Simulation summary

Crystal & Space group & Case & Theory & Remark & Result & experiment \\
\hline
orthorhombic MoMnSb2 (molybdenum manganese antimonide) & Pnnm & - & r2SCAN+rVV10 & - & density 8.35 g/cm³; energy above competing phases 63 meV/atom; cohesive energy 3.83 eV/atom; states at Fermi level 0.08 per eV per atom & - \\
D022-Mn3Ge & I4/mmm & - & DFT-r2SCAN & - & volume 14 Å³ per atom & - \\
tetragonal Mn2SnO6 (manganese tin oxide) & P4_2/mnm & - & r2SCAN+U & - & volume 10 Å³ per atom & - \\
Mn3MoN4 & Pmn21 & - & DFT-r2SCAN & not an altermagnet & spin polarisation of a current along its best direction 0.00 %; largest altermagnetic splitting 0.00 eV; mean altermagnetic splitting 0.000 eV & - \\
monoclinic Ni5B3 (nickel boride) & C2 & - & DFT-r2SCAN & - & volume 8 Å³ per atom & - \\
Ca3TiO5 & P4/mbm & - & DFT-r2SCAN & - & magnetic moment 0.0 μB per atom & - \\
trigonal TiTa2Co9 intermetallic & P-3m1 & (10-11) surface plane & DFT-r2SCAN & - & work function 4.5 eV & - \\
tetragonal MnTaO4 (manganese tantalum oxide) & I4_1md & - & a test of r2SCAN+U's magnetic order (no splitting calculated) & not an altermagnet & mean altermagnetic splitting in HSE06 0.000 eV & - \\
Ca3La2Fe2Nb2As2N6S & I4/mmm & - & DFT-PBEsol & - & largest atomic moment 1.32 μB; magnetisation 0.00 T; size of the spin polarisation at Fermi level 0.00 %; lead of parallel spins over the best other order -21 meV per magnetic atom & - \\
tetragonal B4CF8 & I-4 & - & rev-vdW-DF2 & - & density 1.95 g/cm³ & - \\
Ga2MoSe6 & P1 & - & r2SCAN+rVV10 & - & magnetic moment 0.0 μB per atom & - \\
orthorhombic InVO3 (indium vanadium oxide) & Pcca & - & r2SCAN+U & - & calculated band gap 1.2 eV & - \\
monoclinic titanium trisulfide & P2_1/m & - & r2SCAN+rVV10 & - & magnetic moment 0.0 μB per atom & - \\
tetragonal Sr-122 & I4/mmm & - & DFT-r2SCAN & - & volume 20 Å³ per atom & volume 19.04 Å³/atom (diffraction) \\
Rh2GeS5 & P-1 & - & r2SCAN+rVV10 & - & density 5.05 g/cm³; energy above competing phases 41 meV/atom; cohesive energy 4.40 eV/atom & - \\
monoclinic Cr2GeO5 & C2/c & - & DFT-r2SCAN & - & largest altermagnetic splitting 0.26 eV; mean altermagnetic splitting 0.048 eV; lead of the best altermagnetic order over the best other 1.6 meV per magnetic atom & - \\
orthorhombic Cu3WO5 (copper tungsten oxide) & Pma2 & - & r2SCAN+U & - & largest atomic moment 0.60 μB; magnetisation 0.00 T; size of the spin polarisation at Fermi level 1 %; lead of parallel spins over the best other order -6 meV per magnetic atom & - \\
B-vanadium pentoxide & - & - & r2SCAN+U & - & bulk modulus 135 GPa & V2O5 (Pmmn): bulk modulus 50 GPa \\
monoclinic Cu5Co13O24 (copper cobalt oxide) & Cm & - & r2SCAN+U & - & bulk modulus 212 GPa & - \\
monoclinic YNb3C3 (yttrium niobium carbide) & C2/m & - & DFT-r2SCAN & - & density 6.87 g/cm³; energy above competing phases 37 meV/atom; cohesive energy 7.21 eV/atom; states at Fermi level 0.36 per eV per atom & - \\
monoclinic Nb2InSn intermetallic & P2/m & - & DFT-r2SCAN & - & density 8.08 g/cm³; energy above competing phases 58 meV/atom; cohesive energy 4.75 eV/atom; states at Fermi level 0.90 per eV per atom & - \\
orthorhombic Na3CdBiO (sodium cadmium bismuth oxide) & Cmcm & - & r2SCAN+rVV10 & - & density 5.19 g/cm³; cohesive energy 2.51 eV/atom; states at Fermi level 0.009 per eV per atom & - \\
monoclinic W3O8I2 & C2/c & - & r2SCANh & - & magnetic moment 0.0 μB per atom & - \\
tetragonal CuHgO2 (copper mercury oxide) & P4_12_12 & - & DFT-HSE06 & - & mean altermagnetic splitting in HSE06 0.047 eV & - \\
rhombohedral V5Al2C3 (vanadium aluminum carbide) & R-3m & - & DFT-r2SCAN & - & bulk modulus 200 GPa & - \\
AgCuF4 & P21 & - & DFT-HSE06 & - & calculated band gap 2.6 eV & - \\
Li4CrNbW2O12 & P1 & - & r2SCAN+U & - & magnetic moment 0.0 μB per atom & - \\
orthorhombic BaAu3GaS4 (barium gold gallium sulfide) & Pna2_1 & - & DFT-r2SCAN & - & magnetic moment 0.0 μB per atom & - \\
tetragonal BeB2CN4 & I-42m & - & DFT-HSE06 & - & calculated least direct gap 5.58 eV & - \\
monoclinic Mg4Hf2TaV2N9 & C2/m & - & DFT-r2SCAN & - & volume 10 Å³ per atom & - \\
ZnGaAsS & R3m & light: 638, lifetime: 1, gap: HSE06, bands: semilocal & a photovoltaic cell's simulation (drift-diffusion, with HSE06's gap and AMSET on r2SCAN's bands) & - & cell efficiency under the laser at 638 nm 52.6 %; open-circuit voltage under the laser at 638 nm 1.30 V; short-circuit current per watt under the laser at 638 nm 502 mA/W; fill factor under the laser at 638 nm 81 % & - \\
cubic Cu2ZnMn3O8 (copper zinc manganese oxide) & P4_332 & - & r2SCAN+rVV10 & - & shear modulus 64 GPa; Young's modulus 171 GPa & - \\